First-principles data

When unstrained Si2N2O (Cmc21) is measured, the static permittivity is 6.17 (dielectric measurement at 1 MHz). sinoite (Si2N2O) (under +3.38% shear between [001] and [100]) was studied in r2SCAN, where its εs equals 5.9.
Within PBEsol, Cu2SiS2Te (Imm2, No. 44) (12 GPa) (remark: doubtful) is found to have an εs of 12.3.